Calculated properties

DFT (LDA) run on monoclinic AlGaCu3Ce [#10], +1.2% biaxial strain in the (010) plane (remark: doubtful) finished: density of states within about 0.2 eV of the Fermi energy = 1.060 states/eV per atom
DFT-PBEsol run on BaPd2P2 [P4/mmm] finished: density of states within about 0.2 eV of the Fermi energy = 0.381 states/eV per atom
DFT (r2SCAN) run on CoBrCl, two-dimensional (2D) nanosheet, +1.5% biaxial strain in its plane finished: largest atomic spin magnetic moment = 2.609 Bohr magnetons, energy relative to the unstrained structure = 3.013 meV atom⁻¹, mean normal membrane stress (tension positive) = 0.820 N/m
revTPSS run on B2NP [P3m1] finished: ΔHf = -0.22 eV per atom
HSE03 run on monoclinic PdPtSe4 [#14] finished: theoretical minimum vertical band gap = 1.173 eV
DFT-PBE run on rhombohedral ordered In0.5Ga0.5As0.5Sb0.5 [#160], +2.4% biaxial strain in the (0001) plane finished: density of states within about 0.2 eV of the Fermi energy = 0.113 states/eV per atom, energy relative to the unstrained structure = 8.872 meV atom⁻¹, mean in-plane stress σ∥ (positive = tensile) = 1.912 GPa
DFT (r2SCAN) run on Ni6Ag2BiSb [Pmm2] finished: density of states within about 0.2 eV of the Fermi energy = 0.710 states/eV per atom
DFT-PBEsol run on cubic TiBaO3 [#221] (remark: without LO-TO splitting) finished: maximum zone-center phonon frequency (no LO-TO splitting) = 464 cm^-1; vs experimental value: TiBaO3 (P4mm): highest zone-centre phonon = 519 cm⁻¹ (polycrystal, Raman)